Simulation summary

Measurements on CaSO4 (Cmcm) find a volume of 12.76 Å³/atom (diffraction). Calculations on CaSO$_4$ (F-43m) with PBEsol+D3(BJ) yield a volume of 25.1 Å^3/atom.